Simulation summary

DFT-r2SCAN gives CN (space group Pnnm) a lowest optical phonon at the zone centre (negative if imaginary) of 297.4 cm⁻¹.
DFT-r2SCAN predicts that La3GeTe2 (space group P-3m1) has a density of states within about 0.2 eV of the Fermi level of 0.400 states/eV per atom, a Drude plasma energy (mean over directions) of 3.309 eV, a Drude plasma energy (in the basal plane) of 3.291 eV, a Drude plasma energy (along c) of 3.344 eV, a resistivity times mean free path, ρλ (mean over directions) of 27.14 10⁻¹⁶ Ω m² and a resistivity times mean free path, ρλ (in the basal plane) of 27.58 10⁻¹⁶ Ω m².
MACE-MPA-0 (machine-learned potential) gives BeK₂O₂ (space group I4/mmm) a volume of 18.6 Å³/atom.
DFT-HSE06 gives Cu₃W (space group Pm-3m) (lattice fixed to that of WRu₃) a density of states within about 0.2 eV of the Fermi level of 0.514 states/eV per atom, a spin polarisation near the Fermi level of -56.21 % and a largest spin moment on one atom of 1.407 μB.
SevenNet-0 (machine-learned potential) predicts that Rh₂LaCa (space group Fm-3m) (remark: without LO-TO splitting) has a highest zone-center phonon of 184 cm-1.
PET-OMat-S (machine-learned potential) predicts that GaZn₂PtBa (space group I4mm) has an elastic constant C44 of 23.02 GPa, a Poisson's ratio (Hill average) of 0.383, a longitudinal speed of sound in a polycrystal of 3.026 km/s, a transverse speed of sound in a polycrystal of 1.317 km/s and an elastic Debye temperature of 157.5 K.
r2SCAN+D4 predicts that rock-salt BaO (space group Fm-3m) (+1.2% biaxial strain in the (001) plane) has a volume of 21.5 Å³/atom.
DFT-PBEsol gives Ca3AlO (space group Pm-3m) (-1% uniaxial strain along [110]) a lowest optical phonon at the zone centre (negative if imaginary) of 146.9 cm⁻¹.
PET-MAD-S 1.6 (machine-learned potential) gives ScCu4Al (space group F-43m) a shear modulus (Hill average) of 59.72 GPa, a Young's modulus (Hill average) of 152.7 GPa, an elastic constant C11 of 168.7 GPa, an elastic constant C12 of 88.16 GPa, an elastic constant C44 of 77.81 GPa and a Poisson's ratio (Hill average) of 0.279.
DFT-HSE06 predicts that In₄RhIr₃ (space group Im-3m) has a volume of 16.6 Å³/atom.
DFT (LDA) predicts that RuAl (ruthenium aluminide) (space group P4/mmm) has a volume of 12.9 Å³/atom. In experiments on RuAl (Pm-3m), the volume is 13.39 Å³/atom (diffraction).
r2SCAN+SOC predicts that Hg2GeTe4 (space group I-4) (+3.38% shear strain between [001] and [100]) has an energy relative to the unstrained cell of 2.140 meV/atom and a shear stress of 0.608 GPa.
DFT-PBEsol predicts that Pt₃Mg₅ (space group Cmmm) has an elastic Debye temperature of 255.8 K.
DFT-HSE06 predicts that PtTi₂ScN (space group I4/mcm) (remark: doubtful: it includes the strain energy of another functional's geometry) has a formation energy of -1.45 eV/atom.
DFT-r2SCAN gives wurtzite-stannite Cu₂MgSiSe₄ (sheared by +2.25% between the [010] and [100] axes) (remark: without LO-TO splitting) a highest zone-center phonon of 415 cm-1.
SG4 predicts that GaIn₂AsSb₂ (space group P3m1) (ε_biax = +1.5% in the (0001) plane) has an energy relative to the unstrained cell of 3.940 meV/atom and a mean in-plane stress, positive in tension of 1.410 GPa.